DFT results

PET-OMat-S+D3(BJ) (machine-learned potential) gives LiMg6InO8 (P4/mmm) (remark: without LO-TO splitting) a highest phonon wavenumber at q = 0 (without LO–TO splitting) of 663 cm⁻¹.
PET-OMat-S+D3(BJ) (machine-learned potential) gives silver cobalt oxide (R-3m) (+4.5% shear deformation between [0001] and [11-20]) (remark: without LO-TO splitting) a highest phonon wavenumber at q = 0 (without LO–TO splitting) of 673 cm⁻¹.
MACE-MPA-0 (machine-learned potential) gives ordered Zn0.25Cd0.75Te (P-43m) (-3.6% axial strain in the [110] direction) (remark: without LO-TO splitting) a highest phonon wavenumber at q = 0 (without LO–TO splitting) of 155 cm⁻¹.
PBEsol predicts that In (P63/mmc) (remark: without LO-TO splitting) has a highest phonon wavenumber at q = 0 (without LO–TO splitting) of 113 cm⁻¹.
CHGNet 0.3.0 (machine-learned potential) gives SnGe (F-43m) (remark: without LO-TO splitting) a highest phonon wavenumber at q = 0 (without LO–TO splitting) of 143 cm⁻¹.
PBEsol gives Hf2CN (P4/mmm) (remark: without LO-TO splitting) a highest phonon wavenumber at q = 0 (without LO–TO splitting) of 555 cm⁻¹.
EAM (force field) predicts that hcp copper (remark: without LO-TO splitting) has a highest phonon wavenumber at q = 0 (without LO–TO splitting) of 260 cm⁻¹.
SevenNet-0 (machine-learned potential) gives Ba3TaHf2O9 (P4/mmm) (remark: without LO-TO splitting) a highest phonon wavenumber at q = 0 (without LO–TO splitting) of 596 cm⁻¹.
PBEsol predicts that tetragonal platinum monosulfide (-0.75% isotropic strain within the (001) plane) (remark: without LO-TO splitting) has a highest phonon wavenumber at q = 0 (without LO–TO splitting) of 477 cm⁻¹.
PET-OMAD-S (machine-learned potential) gives Li4Na2HgPb (P4/mmm) (remark: without LO-TO splitting) a highest phonon wavenumber at q = 0 (without LO–TO splitting) of 301 cm⁻¹.
GFN1-xTB (tight binding) predicts that ordered Ge0.25Si0.75 (P3m1) (biaxially strained by +2% in the (10-10) plane, cell otherwise fixed) (remark: without LO-TO splitting) has a highest phonon wavenumber at q = 0 (without LO–TO splitting) of 416 cm⁻¹. As measured, Ge0.25Si0.75 (diamond-type random alloy, Fd-3m) has a highest zone-centre phonon of 502 cm⁻¹ (film, 300 K, Raman scattering).
PBEsol gives BaSrSnZrO6 (Pmmm) (remark: without LO-TO splitting) a highest phonon wavenumber at q = 0 (without LO–TO splitting) of 779 cm⁻¹.
vdW-DF-cx gives zinc-blende gallium(III) nitride (remark: without LO-TO splitting) a highest phonon wavenumber at q = 0 (without LO–TO splitting) of 533 cm⁻¹. Experiment gives it a highest zone-centre phonon of 552 cm⁻¹.
PET-MAD-S 1.6 (machine-learned potential) gives WMo3N4 (P63mc) (remark: without LO-TO splitting) a highest phonon wavenumber at q = 0 (without LO–TO splitting) of 616 cm⁻¹.
LDA gives ordered Sn0.25Ge0.75 (P-3m1) (remark: without LO-TO splitting) a highest phonon wavenumber at q = 0 (without LO–TO splitting) of 279 cm⁻¹.
PBE+D3(BJ) gives MgZn6O7 (Imm2) (remark: without LO-TO splitting) a highest phonon wavenumber at q = 0 (without LO–TO splitting) of 598 cm⁻¹.
PET-OMat-S (machine-learned potential) gives Y3Sc3FeSb2 (Amm2) (remark: without LO-TO splitting) a highest phonon wavenumber at q = 0 (without LO–TO splitting) of 223 cm⁻¹.
PBEsol predicts that Ag2CO3 (P21/m) (remark: without LO-TO splitting) has a highest phonon wavenumber at q = 0 (without LO–TO splitting) of 1496 cm⁻¹.
PBE predicts that In3AsSb2 (Imm2) (remark: without LO-TO splitting) has a highest phonon wavenumber at q = 0 (without LO–TO splitting) of 197 cm⁻¹.
PBE predicts that Sr2TiSnO6 (P4/mbm) (lattice fixed to that of Sr2HfSnO6) (remark: without LO-TO splitting) has a highest phonon wavenumber at q = 0 (without LO–TO splitting) of 677 cm⁻¹.
PBE predicts that B2 AlIr (Pm-3m) (remark: without LO-TO splitting) has a highest phonon wavenumber at q = 0 (without LO–TO splitting) of 278 cm⁻¹.
PBE predicts that δ-tungsten carbide (remark: without LO-TO splitting) has a highest phonon wavenumber at q = 0 (without LO–TO splitting) of 611 cm⁻¹.
GFN1-xTB (tight binding) gives Al5P3As2 (R3m) (remark: without LO-TO splitting) a highest phonon wavenumber at q = 0 (without LO–TO splitting) of 431 cm⁻¹.
AM05 gives antiperovskite Ca3PbO (remark: without LO-TO splitting) a highest phonon wavenumber at q = 0 (without LO–TO splitting) of 285 cm⁻¹.
PBEsol gives cubic barium tin oxide (-0.5% axial strain in the [111] direction) (remark: without LO-TO splitting) a highest phonon wavenumber at q = 0 (without LO–TO splitting) of 616 cm⁻¹. As measured, BaSnO3 (cubic perovskite, Pm-3m) has a highest zone-centre phonon of 723 cm⁻¹ (single crystal, LO3 mode, flux-grown, far-IR spectroscopy).
SevenNet-l3i5 (machine-learned potential) gives NbRu3O8 (Cmmm) (remark: without LO-TO splitting) a highest phonon wavenumber at q = 0 (without LO–TO splitting) of 676 cm⁻¹.
SevenNet-l3i5 (machine-learned potential) predicts that Ge7Sn (P3m1) (+1.5% biaxial strain in the (0001) plane) (remark: without LO-TO splitting) has a highest phonon wavenumber at q = 0 (without LO–TO splitting) of 222 cm⁻¹. When Ge0.875Sn0.125 (alloy, diamond cubic, biaxially strained, Fd-3m) is measured, the highest zone-centre phonon is 295 cm⁻¹ (film, 125 K, Raman spectroscopy).
PBE gives lithium bromide (P63/mmc) (remark: without LO-TO splitting) a highest phonon wavenumber at q = 0 (without LO–TO splitting) of 377 cm⁻¹. Experiment gives LiBr (Fm-3m) a highest zone-centre phonon of 170 cm⁻¹ (film, far-infrared transmission).
PBEsol predicts that barium indium niobate (P4/mmm) (+3% isotropic strain within the (001) plane) (remark: without LO-TO splitting) has a highest phonon wavenumber at q = 0 (without LO–TO splitting) of 772 cm⁻¹.
SevenNet-0 (machine-learned potential) predicts that AuMgPt4 (P-6) (remark: without LO-TO splitting) has a highest phonon wavenumber at q = 0 (without LO–TO splitting) of 250 cm⁻¹.
PBE gives ordered Cd0.5Hg0.5S (P4/mmm) (lattice fixed to that of MgHgS2) (remark: without LO-TO splitting) a highest phonon wavenumber at q = 0 (without LO–TO splitting) of 261 cm⁻¹.
PET-OMat-S (machine-learned potential) predicts that nickel monosilicide (Pmmn) (remark: without LO-TO splitting) has a highest phonon wavenumber at q = 0 (without LO–TO splitting) of 411 cm⁻¹. When NiSi (Pnma) is measured, the highest zone-centre phonon is 398 cm⁻¹ (film, Raman scattering at room temperature).